{"compound": "AlGaNP", "space_group": "R3m", "system": "Mg replacing Ga, 14.3% Mg substitution", "method": "HSE06", "remark": "doubtful", "total magnetization of the cell [μB]": 0.002, "highest spin moment of any atom [μB]": 0.000}
{"compound": "gamma-lithium aluminium oxide", "method": "revTPSS", "remark": "doubtful: it includes the strain energy of another functional's geometry", "formation energy per atom [eV/atom]": -2.75, "experiment": "formation enthalpy -1188 kJ/mol (298.15 K, isoperibol solution calorimetry)"}
{"compound": "Ni2PtFe", "space_group": "Imma", "system": "(110) slab, 4.2 Å thin film", "method": "PBEsol", "magnetic moment [μB per atom]": 1.16}
{"compound": "lithium zinc orthogermanate", "space_group": "C2/m", "system": "(010) slab, 5.8 Å thin film", "method": "HSE06@PBE", "CBM depth below vacuum [eV]": 3.21}
{"compound": "TaSiC2", "space_group": "P3m1", "system": "neutral C vacancy (site 2 of 6), periodic cell with 36 atoms", "method": "PBE", "density of states N(E) averaged over approximately EF ± 0.4 eV [states/eV per atom]": 0.278}
{"compound": "NiTiSi2", "space_group": "P4/mmm", "method": "PBEsol", "density of states N(E) averaged over approximately EF ± 0.4 eV [states/eV per atom]": 0.508}
{"compound": "Sn2Al2WTi", "space_group": "Cc", "method": "PBEsol", "formation energy per atom [eV/atom]": -0.02}
{"compound": "orthorhombic indium(II) sulfide", "system": "(001) slab, 3.9 Å thin film", "method": "PBEsol", "ionization potential [eV]": 5.57}
{"compound": "pyrophanite (MnTiO3)", "space_group": "R-3", "method": "PBEsol", "remark": "not the ground state", "highest spin moment of any atom [μB]": 4.297, "experiment": "ordered moment 4.55 μB (I, for Mn, neutron diffraction)"}
{"compound": "Pd5TlAs", "space_group": "P4/mmm", "system": "neutral Tl-on-Pd antisite (12-fold site), 28-atom cell, from the pure elements", "method": "r2SCAN", "energy of formation [eV]": 1.79}
{"compound": "AlGa5As4Sb2", "space_group": "P1", "method": "r2SCAN", "lattice constant a [angstrom]": 4.125, "unit-cell parameter b [angstrom]": 7.151, "cell parameter along the c axis [angstrom]": 10.90}
{"compound": "CrAgP2Se6", "space_group": "C2", "system": "two-dimensional structure, number of layers: 1", "method": "r2SCAN", "CBM depth below vacuum [eV]": 4.57}